First-principles data

With DFT-r2SCAN, we obtain for monoclinic Nb6C5 in C2/m a volume of 12.2 Å³ per atom. In experiments on Nb6C5 (C2/m), the volume is 12.00 Å³/atom (diffraction). Calculations on orthorhombic calcium stannate with DFT-r2SCAN yield a volume of 12.4 Å³ per atom. Experimentally, CaSnO3 (Pnma) has a volume of 12.42 Å³/atom (diffraction). With r2SCAN+rVV10, we obtain for Al5As3S3 in Pc a volume of 22.6 Å³ per atom. Calculations on YTi₁₇Ir₁₈ in P4/mmm with DFT-r2SCAN yield a volume of 15.1 Å³ per atom. Calculations on AgScHfSe₂S₂ in P4₁22 with DFT-HSE06 yield a volume of 23.5 Å³ per atom. Calculations on PtZn₂Ga in P4/mmm with r2SCAN+rVV10 yield a volume of 14.2 Å³ per atom. Calculations on ScGaTe₃ in R3m with r2SCAN+rVV10 yield a volume of 31.2 Å³ per atom. Calculations on CsHgCl₃ in P3₂ with r2SCAN+rVV10 yield a volume of 30.8 Å³ per atom. In experiments on CsHgCl3 (P21/c), the volume is 31.11 Å³/atom (diffraction). Calculations on Li₅AgAs₂ in I4̄2d with r2SCAN+rVV10 yield a volume of 14.6 Å³ per atom. Calculations on AgSbSiO5 in C2/c with DFT-r2SCAN yield a volume of 12.2 Å³ per atom. With DFT-r2SCAN, we obtain for CaY₆ThC₁₀ in P2/m a volume of 16.4 Å³ per atom. Calculations on CrCoB in Pnma with DFT-r2SCAN yield a volume of 9.2 Å³ per atom. With DFT-r2SCAN, we obtain for silica in I4/m a volume of 19.4 Å³ per atom. Experimentally, SiO2 (P3221) has a volume of 12.55 Å³/atom (diffraction). With vdW-DF3-opt2, we obtain for Ba8Zr3TiSe4S12 in Cmmm a volume of 27.4 Å³ per atom. Calculations on KCuHfTeSe₂ in Cmcm with r2SCAN+rVV10 yield a volume of 25.9 Å³ per atom. Calculations on Ba2Y(CO3)2F3 in Pbcn with DFT-r2SCAN yield a volume of 13.9 Å³ per atom. In the lab, it shows a volume of 13.87 Å³/atom (diffraction).